Calculated properties

With rev-vdW-DF2, we obtain for the (100) surface of BaCuAs (space group I4_1md, No. 109) (11.0 Å thick) a WF of 3.25 eV. With HSE06, we obtain for a neutral Y-on-In antisite in Y3RhPd2In2Sn (space group Cm) (27-atom cell) a D(E) averaged from about 0.4 eV below to about 0.4 eV above EF of 0.460 states/eV per atom. Calculations on LaNiBi (space group F-43m, No. 216) with r2SCAN+rVV10 yield a ΔHf of -0.76 eV atom⁻¹. Calculations on a neutral missing Mg atom in Mg2Pd5Au5 (space group C2/m, No. 12) (36-atom supercell, elemental reference states) with MACE-MPA-0 (machine-learned potential) yield an E_form of 2.71 eV. Calculations on MgIrSn (space group P4/nmm, No. 129) with r2SCAN yield a B0 of 96 GPa. With PBEsol, we obtain for a substitutional W impurity at the Fe site in Heusler MnFe2Si (on 1 of 16 sublattice sites) a unit-cell edge length a of 5.557 Å, an average bond length at the dopant site (8 nearest neighbors) of 2.469 Å and a relative change in volume per atom of 2.027 %. Calculations on LaY3In2 (space group Pmc2_1, No. 26) with MACE-MPA-0 (machine-learned potential) (remark: without LO-TO splitting) yield a maximum zone-center phonon frequency (no LO-TO splitting) of 139 cm⁻¹. Calculations on a (110) slab of BeGeN2 (around 7 Å in thickness, indices relative to the ordered structure's axes, outermost Be exchanged for Cd) with HISS+SOC yield a theoretical minimum direct band gap of 2.500 eV. Calculations on HfTaS2Se2 (space group Cm, No. 8) with rVV10 yield a D(E) averaged from about 0.4 eV below to about 0.4 eV above EF of 0.355 states/eV per atom. Calculations on a neutral missing Ga atom (site 1 of 7) in Ga7AlN5P3 (space group Pm, No. 6) (32-atom supercell, elemental reference states) with PBEsol yield an E_form of 3.68 eV. With r2SCAN, we obtain for Ge substituting for As (site 2 of 3) in Ga7P4As3 (space group Cm) (1 in 9) (remark: doubtful) a theoretical max. energy gap near EF of 0.976 eV. With MS1, we obtain for the (001) surface of SrPtGe (space group P2_13, No. 198) (6.6 Å thick) a WF of 3.25 eV. With SG4, we obtain for a neutral missing N atom (2-fold site) in In4Al2N3P3 (space group Cm, No. 8) (36-atom supercell, elemental reference states) (remark: doubtful: it includes the strain energy of another functional's geometry) an E_form of 2.06 eV. Calculations on a neutral missing C atom in Ti6CN (space group P-31c, No. 163) (periodic cell with 48 atoms) with r2SCAN+rVV10 (remark: doubtful: the average over energy may be far from the value at the Fermi level itself, and can even change the other way) yield a D(E) averaged from about 0.4 eV below to about 0.4 eV above EF of 0.830 states/eV per atom. With r2SCAN, we obtain for a neutral missing Cl atom in Ba3InSe4Cl (space group I4/mcm, No. 140) (periodic cell with 36 atoms) (remark: doubtful: the cell's symmetry or starting geometry may have kept it from a lower structure) a net spin magnetisation per cell of 0.251 μB and a highest spin moment of any atom of 0.009 μB. Calculations on a substitutional Sn impurity at the Sb site in Y3SbO7 (space group Cmcm, No. 63) (on 1 of 4 sublattice sites) with r2SCAN (remark: doubtful) yield a substitutional energy of 1.63 eV. With DD-r2SCANH, we obtain for a substitutional Sn impurity at the Bi site in GdBi2O4Cl (space group P4/mmm, No. 123) (-3% equibiaxial strain parallel to (001), Sn doping level 12.5%) (remark: doubtful) a theoretical max. energy gap near EF of 2.045 eV. In the lab, undoped GdBi2O4Cl (P4/mmm) shows a band gap of 2.34 eV (powder, diffuse reflectance). With HSE06, we obtain for Ag substituting for Zn in WZn6 (space group Fm-3m) (1 in 24) a D(E) averaged from about 0.4 eV below to about 0.4 eV above EF of 0.471 states/eV per atom. With HSE06, we obtain for a neutral Pt-on-Si antisite (next to 4 Mo and 2 Pt) in MoPt2Si3 (space group Pmc2_1, No. 26) (24-atom supercell, elemental reference states) (remark: doubtful: it includes the strain energy of another functional's geometry) an E_form of 2.84 eV. With HSE06@PBE, we obtain for GeSiO4 (space group P-42_1m, No. 113) a theoretical minimum direct band gap of 5.096 eV. With r2SCAN, we obtain for Cu substituting for Pd in PbPdF4 (space group I4/mcm) (1 in 4) a net spin magnetisation per cell of 1 μB and a highest spin moment of any atom of 0.761 μB. Calculations on a sheet of BiScTe3 (space group R3m) (1 layer) with GW (G₀W₀@r2SCAN) yield a theoretical minimum direct band gap of 1.002 eV. Calculations on a neutral Ni-on-Fe antisite in FePdNi (space group I4mm, No. 107) (27-atom supercell, elemental reference states) with r2SCAN+rVV10 yield an E_form of -0.06 eV. With PBEsol, we obtain for the (111) surface of Co8N (space group Fm-3m, No. 225) (16.4 Å thick) a net magnetic moment μ of 1.24 Bohr magnetons per atom.